Simulation summary

Al2 Ga1 Lu1 O6 (space group R3m, rhombohedral) / MACE-MPA-0 (machine-learned potential) (remark: without LO-TO splitting) / highest-frequency Γ mode without LO–TO splitting: 705 cm-1
Al3 Cu1 Ir4 (space group P4/mmm, tetragonal) / r²SCAN+rVV10 / DOS near E_F (about ±0.2 eV): 0.305 states/eV per atom
Ag1 Rh2 Zr1 (space group P4/mmm, tetragonal) / PBEsol / bulk modulus K: 200 GPa
chalcopyrite AgGaTe₂, under biaxial strain of -1.5% in the (110) plane / PBEsol / volume: 29.3 Å3/atom [measured: unstrained AgGaTe2 (I-42d): volume = 29.51 Å³/atom (diffraction)]
C4 Ca1 O4 (space group I4₁/amd, tetragonal) / PBEsol / min. optical phonon freq. at Γ (imag. as negative): 47.62 cm-1 / mean electronic dielectric constant ε_∞: 2.980 / long-wavelength refractive index n_∞ averaged over polarisation directions: 1.726 / Δn (n_e − n_o): 0.398
Li2 N2 Ti1 (space group P3̄m1, trigonal), [11̄00] axis strained uniaxially by -1.2% / LDA+U (remark: without LO-TO splitting) / highest-frequency Γ mode without LO–TO splitting: 707 cm-1
F6 Pb1 Sr1 (space group R3̄m, rhombohedral) / r2SCAN / CBM effective mass: 0.65 mₑ
Fe2 Si2 Y1 (space group I4/mmm, tetragonal) / PBEsol / crystallographic density D_x: 5.891 g/cc / mean nearest-neighbor separation: 2.402 angstrom / a: 3.914 angstrom / c-axis lattice parameter: 9.447 angstrom / mean distance d_avg of the 18 nearest atoms from the Y site: 3.100 angstrom [measured: a = 3.91, c = 9.92 Å (powder)]